With SevenNet-l3i5 (machine-learned potential), we obtain for Mg3Nb2 [#166] a lowest optical phonon at the zone centre (negative if imaginary) of -50.91 cm⁻¹.
With r2SCAN+rVV10, we obtain for BaIn3Mg [#119] a formation energy of -0.50 eV per atom.
With r2SCAN+D3(BJ), we obtain for S4Se2Sn2Zr [#156] a lowest optical phonon at the zone centre (negative if imaginary) of 21.17 cm⁻¹.
With r2SCAN+D3(BJ), we obtain for V4C2As3P [Pm] a volume of 14.3 Å³ per atom.
With DFT-r2SCAN, we obtain for Sc3SnTe2 [#71] a density of states within about 0.2 eV of the Fermi level of 0.412 states/eV per atom.
Calculations on FeSi-type osmium monosilicide with WC yield a volume of 13.4 Å³ per atom. As measured, it has a volume of 13.22 Å³/atom (diffraction).
Calculations on BaMnO2 [#63] with DFT-r2SCAN yield a density of states within about 0.2 eV of the Fermi level of 0.174 states/eV per atom, a spin polarisation near the Fermi level of -9.88 % and a largest spin moment on one atom of 3.302 μB.
Calculations on V2Au [P-1] with DFT-r2SCAN yield a lattice constant a of 3.170 Å, a lattice constant b of 4.944 Å, a lattice constant c of 6.196 Å, a density of 11.32 g/cm³, a mean distance to the nearest neighbour of 2.553 Å and a mean distance from V to its 10 nearest neighbours of 2.663 Å.